Cs(NO3)2 [C2/c] | r2SCAN | computed VBM–CBM gap: 0.00 eV
La3MgCu2 [P4/mmm] | r2SCAN | computed VBM–CBM gap: 0.00 eV
KH2PO4 [I-42d] | HSE06 | computed VBM–CBM gap: 7.59 eV; vs experimental value: band gap 6.95 eV (298 K)
RbAc₂PaS₆ [R3] | HSE06 | computed VBM–CBM gap: 3.31 eV
La4SiBiTe2 [P2/m] | r²SCAN+rVV10 | computed VBM–CBM gap: 0.00 eV
Tl₄GeSe₄ [C2/c] | HSE06 | computed VBM–CBM gap: 1.56 eV; vs experimental value: Tl4GeSe4 (monoclinic): band gap 1.6 eV
PdPtAgAu [R3m] | HSE06 | computed VBM–CBM gap: 0.00 eV
RbMoBr₃Cl₃ [Cm] | r²SCAN+U+rVV10 | computed VBM–CBM gap: 0.67 eV
Ni₃ZnSi₂ [P1] | r2SCAN | computed VBM–CBM gap: 0.00 eV
LiAg2CuBr4 [Pmn21] | HSE06 | computed VBM–CBM gap: 2.74 eV
Na₂PuSnSe₄ [P2/m] | HSE06 | computed VBM–CBM gap: 0.00 eV
AlZr4S8 [F-43m] | HSE06 | computed VBM–CBM gap: 0.00 eV
HfVTe4 [P2/m] | HSE06 | computed VBM–CBM gap: 0.00 eV
Bi3CrO7 [C2221] | HSE06 | computed VBM–CBM gap: 0.63 eV
CaPdO₃ [Pnma] | HSE06 | computed VBM–CBM gap: 1.56 eV
La₅IrS₄ [I4/m] | r²SCAN+rVV10 | computed VBM–CBM gap: 0.00 eV
MnScO₃ [P2₁/c] | HSE06 | computed VBM–CBM gap: 2.45 eV
Ni₄Zn₈In [I4/mmm] | r2SCAN | computed VBM–CBM gap: 0.00 eV
Rh₂CrSn [I4/mmm] | HSE06 | computed VBM–CBM gap: 0.00 eV
Fe₂CrGe [F4̄3m] | HSE06 | computed VBM–CBM gap: 0.00 eV
CdGaON [Pca21] | r2SCAN | computed VBM–CBM gap: 0.87 eV
AgSbSe₂ [Pnma] | r²SCAN+rVV10 | computed VBM–CBM gap: 1.14 eV; vs experimental value: AgSbSe2 (Fm-3m): band gap 0.58 eV (298 K)
AgNiSe₃ [C2/m] | HSE06 | computed VBM–CBM gap: 0.20 eV
PbAlAtO₆ [P312] | HSE06 | computed VBM–CBM gap: 1.31 eV
double perovskite Sr₂MgMoO₆ [I4/m] | HSE06 | computed VBM–CBM gap: 3.54 eV; vs experimental value: band gap 2.7 eV (powder, diffuse reflectance)
RhCu [R-3m] | HSE06 | computed VBM–CBM gap: 0.00 eV
Na₂Ti₃O₇ [P2₁/m] | HSE06 | computed VBM–CBM gap: 4.81 eV; vs experimental value: optical gap 3.7 eV (pristine, undoped, UV-vis diffuse reflectance)
C₁₄H₁₅NO₃ [P2₁] | HSE06 | computed VBM–CBM gap: 5.03 eV
Cu₅Mg₄Te₃O₁₈ [C2/c] | r²SCAN+U | computed VBM–CBM gap: 1.68 eV
TlPdPuSe₃ [Cmcm] | HSE06 | computed VBM–CBM gap: 0.12 eV
Y₈C₃S [R3̄m] | r²SCAN+rVV10 | computed VBM–CBM gap: 0.00 eV
DyAu₂Al₂ [P4/nmm] | r2SCAN (remark: 4f levels left out) | computed VBM–CBM gap: 0.00 eV